With r²SCAN+rVV10, we obtain for Ga substituting for Ge in NiIn2GeO6 [R3] (1 in 4) (remark: doubtful: it includes the strain energy of another functional's geometry) a substitutional energy of 0.65 eV.

Calculations on a neutral vacancy on the Hf sublattice (V_{Hf}) in Hf3 Mg3 Zr1 [#176] (supercell of 28 atoms) with DFT-r2SCAN yield a mean outward relaxation of the nearest neighbours around the defect of -0.009 Å and a maximum displacement of a host atom from its unrelaxed position of 0.201 Å.

With r²SCAN+D3(BJ), we obtain for Cu5 Rh2 [#15] an E_form of 0.07 eV atom⁻¹.

With DFT-PBEsol, we obtain for the (11-20) surface of V2SnO6 [P-31m] (9.7 Å film) an average DOS within approximately ±0.2 eV of the Fermi level of 0.225 states/eV per atom, a spin polarisation near the Fermi level of 49.36 % and a maximum spin magnetic moment on a single atom of 0.576 Bohr magnetons.

With HSEsol, we obtain for Cr3 Ir1 [#223] an average DOS within approximately ±0.4 eV of the Fermi level of 0.896 states/eV per atom.

Calculations on the (10-10) surface plane of Au1 Ba1 Pd2 [#166] (thickness t = 6.7 Å) with DFT-PBEsol yield an average DOS within approximately ±0.2 eV of the Fermi level of 0.419 states/eV per atom.

Calculations on a neutral N self-interstitial (N_{i}) in N4 Ti1 Zr3 [#65] (supercell size: 32 atoms, reference: pure elements) with DFT-HSE06 (remark: doubtful: it includes the strain energy of another functional's geometry) yield a defect formation enthalpy ΔHf of 2.51 eV.

With HLE16, we obtain for Al2 Ga1 N3 [#9] a median photon energy of the optical transitions of 9.053 eV.

With optB88-vdW, we obtain for Ru substituting for Si in β-Y2Si2O7 [C2/m] (10% Ru) (remark: doubtful) a calculated widest DOS gap near the Fermi level EF of 2.037 eV.

With DFT (LDA), we obtain for Co2 Cu1 Ni3 [#123] an average DOS within approximately ±0.4 eV of the Fermi level of 1.046 states/eV per atom, a spin polarisation near the Fermi level of -61.63 % and a maximum spin magnetic moment on a single atom of 1.689 Bohr magnetons.

With PET-OMat-S+D3(BJ) (machine-learned potential), we obtain for NaAgIn2Te4 [I-42m] an E_form of -0.33 eV atom⁻¹.

With PET-OMat-S (machine-learned potential), we obtain for Ga1 La2 Pd1 [#123] an E_form of -0.65 eV atom⁻¹.

With mBEEF, we obtain for α-K3NiO2 a maximum spin magnetic moment on a single atom of 0.848 Bohr magnetons.

With DFT-r2SCAN, we obtain for a film with its surfaces parallel to the (100) planes of Sb3 Sc2 Y1 (approximately 8 Å thick, {110} in cubic notation) an electron work function of 4.10 eV.

With mBEEF, we obtain for the (100) surface of TaSiP [P4/nmm] (5.1 Å film) an average DOS within approximately ±0.2 eV of the Fermi level of 0.798 states/eV per atom.

Calculations on Cu1 Ir2 Nb1 [#139] with DFT-r2SCAN yield a single-crystal elastic constant C33 of 367.4 GPa, a single-crystal elastic constant C44 of 142.9 GPa and an isotropic Poisson ratio (VRH) of 0.323.

With DFT-HSE06, we obtain for Cd substituting for Sn (7-fold site) in Pt3Sn2 [Cmcm] (1 in 12) an average DOS within approximately ±0.4 eV of the Fermi level of 0.312 states/eV per atom.

With HISS, we obtain for the (110) surface plane of F1 H4 Na5 [#12] (thickness t = 9.5 Å) an E_vac − E_VBM of 5.11 eV.

With PBEsol+DMFT, we obtain for Al5 Co4 Fe1 [#123] a max. long-lived d moment (PM state) of 0.452 Bohr magnetons, a max. d-shell μ_inst of 1.668 Bohr magnetons and a ratio of the quasiparticle effective mass to the band mass of 1.480.

With r²SCAN+SOC, we obtain for Au2 Nb2 V1 [#139] an average DOS within approximately ±0.4 eV of the Fermi level of 0.705 states/eV per atom.

Calculations on the (0001) surface plane of Al2 Au3 [#166] (thickness t = 10.3 Å) with DFT-PBEsol yield a calculated bandgap of 0.00 eV.

Calculations on C4 Cr3 Nb1 [#221] with DFT-PBEsol yield a total magnetic moment per atom of 0.50 μB per atom.

Calculations on the (100) surface plane of Ag2 Ga1 In1 Se2 Te2 [#5] (thickness t = 15.6 Å) with DFT-r2SCAN yield an E_vac − E_VBM of 5.55 eV.

With HLE17, we obtain for Te at the I position (Te_{I}) in Al1 Cl6 I1 [#4] (1-in-6 replacement) a total spin magnetic moment of the cell of 1 Bohr magnetons and a maximum spin magnetic moment on a single atom of 0.493 Bohr magnetons.

With PBEsol+DMFT, we obtain for the (010) surface plane of Fe1 Ge1 Ta1 [#62] (thickness t = 7.6 Å) a calculated bandgap of 0.00 eV.

With rev-vdW-DF2, we obtain for a two-dimensional (2D) nanosheet of Br2 Mn1 [#186] (2-layer-thick film) a calculated bandgap of 1.29 eV. When Br2 Mn1 (P-3m1) is measured, the band gap is 5.1 eV (film, 2 layers, 1.7 K, scanning tunnelling spectroscopy).

With DFT-r2SCAN, we obtain for the (110) surface plane of Au1 Ba1 S3 Sc1 [#63] (thickness t = 7.6 Å) a surface energy γ of 0.44 J m-2.

With DFT-HSE06, we obtain for In substituting for Ga in Zn2Ga [I4/mmm] (1 in 9) an average DOS within approximately ±0.4 eV of the Fermi level of 0.229 states/eV per atom.

Calculations on the (11-20) surface plane of Al2 As5 B2 Ga1 [#160] (thickness t = 3.8 Å) with DFT-PBEsol yield a CBM depth below vacuum of 4.34 eV.

With DFT-PBEsol, we obtain for Al at the Fe position (Al_{Fe}) in Fe1 Ir1 Si2 Y1 [#119] (1-in-5 replacement) an average DOS within approximately ±0.4 eV of the Fermi level of 0.532 states/eV per atom.

Calculations on the (11-20) surface plane of Au3 Sr1 [#166] (thickness t = 11.7 Å) with DFT-HSE06 yield an average DOS within approximately ±0.2 eV of the Fermi level of 0.291 states/eV per atom.

Calculations on a film with its surfaces parallel to the (010) planes of As1 Ni1 Sc2 (film thickness ~9 Å, plane indexed on the ordered lattice, Pt replacing the outermost Ni atoms) with DFT-HSE06 yield a total magnetic moment per atom of 0.05 μB per atom.